Simulation summary

## zinc-blende AlP [F-43m]
GLLB-SC results
computed band gap: 2.8 eV
measured: band gap = 2.45 eV (300 K, indirect absorption edge)

## indium phosphide, -0.75% (111) biaxial strain
WC results
computed band gap: 0.6 eV
measured: unstrained InP (zinc blende, F-43m): band gap = 1.34 eV (300 K)

## BaGaSiH [Cm, monoclinic]
LDA results
computed band gap: 0.4 eV

## ecandrewsite (zinc metatitanate)
PBE results
computed band gap: 3.0 eV
measured: band gap = 3.1 eV